First-principles data

At the AM05 level, the (001) face of Th2S3-type Ti2O3 (16.4 Å film) shows an EA of 3.13 eV. At the LDA level, the (100) face of monoclinic Sc5AlN6 (C2/m) (6.7 Å film) shows an EA of 3.34 eV. At the PBE level, the (11-20) face of rhombohedral MgSnAs2 (R3m) (4.3 Å film) shows an EA of 4.14 eV. According to r2SCAN, the (010) face of monoclinic Pb3Sn2S5 (C2/m) (5.8 Å film) has an EA of 2.69 eV. At the r2SCAN level, the (10-10) surface of wurtzite ZnO (P63mc) (5.6 Å film) shows an EA of 4.29 eV. When it is measured, the electron affinity is 4.6 eV ((10-10) face). At the PBEsol level, the (11-20) surface of InAl3N4 (P3m1) (8.0 Å film) shows an EA of 3.98 eV. At the PBEsol level, the (100) face of argutite (GeO2) (11.1 Å film) shows an EA of 6.26 eV. At the PBE level, a neutral Se vacancy (next to 3 Bi) in a sheet of Bi3SbSe3Te3 (20-atom cell) shows an EA of 4.50 eV. According to PBEsol, the (11-20) surface of Be2BiI (P3m1) (4.1 Å film) (remark: doubtful: the cells may differ in a second way, such as a distortion that only some of them made, so their differences needn't come from the stated change) has an EA of 3.10 eV. According to PBEsol, the (11-20) face of trigonal ordered In0.5Ga0.5P0.5As0.5 (P3m1) (4.1 Å film) has an EA of 3.83 eV. At the PBE+D3(BJ) level, an ultrathin sheet of rhombohedral ordered InSe0.5S0.5 (R3m) (1 layer) (remark: doubtful) shows an EA of 4.33 eV. At the PBEsol level, the (110) face of monoclinic ordered Sc0.8Ga0.2N (C2/m) (8.9 Å film) shows an EA of 2.72 eV.